{"formula": "potassium mercury chloride KHgCl3", "sg": "Pm-3m, #221", "xc": "optB88-vdW", "bulk modulus [GPa]": 34}
{"formula": "In3As2Sb", "sg": "Imm2", "xc": "DFT-PBEsol", "bulk modulus [GPa]": 51}
{"formula": "Al3P2As", "sg": "P3m1, #156", "xc": "r2SCAN+rVV10", "bulk modulus [GPa]": 87}
{"formula": "wurtzite AlSb", "sg": "P63mc", "measured": "AlSb (4-coordinated, F-43m): bulk modulus = 57.3 GPa", "xc": "PET-OMat-S (machine-learned potential)", "bulk modulus [GPa]": 47}
{"formula": "wurtzite cadmium(II) oxide", "measured": "CdO (Fm-3m): bulk modulus = 150 GPa (powder, high-pressure X-ray diffraction)", "xc": "DFT (LDA)", "bulk modulus [GPa]": 111}
{"formula": "In4P3As", "sg": "Pm, #6", "xc": "DFT-PBEsol", "bulk modulus [GPa]": 64}
{"formula": "scandium iron oxide ScFe3O6", "sg": "R3, #146", "xc": "CHGNet 0.3.0 (machine-learned potential)", "bulk modulus [GPa]": 138}
{"formula": "tin silicide SnSi7", "sg": "Amm2, #38", "xc": "GFN1-xTB (tight binding)", "bulk modulus [GPa]": 80}
{"formula": "wurtzite aluminium nitride", "sg": "P6_3mc, #186", "measured": "bulk modulus = 205 GPa", "xc": "DFT (r2SCAN)", "bulk modulus [GPa]": 212}
{"formula": "Ru4Ge3C", "sg": "R3", "xc": "PET-MAD-S 1.6+D3(BJ) (machine-learned potential)", "bulk modulus [GPa]": 190}
{"formula": "HgZn3S2Se2", "sg": "P3m1", "xc": "Stillinger-Weber (force field)", "bulk modulus [GPa]": 73}
{"formula": "LaTlAsCl", "sg": "R3m, #160", "xc": "PET-OMAD-S (machine-learned potential)", "bulk modulus [GPa]": 22}
{"formula": "yttrium indium aluminum nitride YInAlN3", "sg": "P3m1, #156", "xc": "DFT-PBE", "bulk modulus [GPa]": 176}
{"formula": "ZnHgSeTe", "sg": "R3m, #160", "xc": "DFT (LDA)", "bulk modulus [GPa]": 53}
{"formula": "Ga3As2Sb", "sg": "I-4m2, #119", "xc": "DFT (LDA)", "bulk modulus [GPa]": 66}
{"formula": "H2FeO2", "sg": "P-3m1", "xc": "LDA+U", "bulk modulus [GPa]": 74}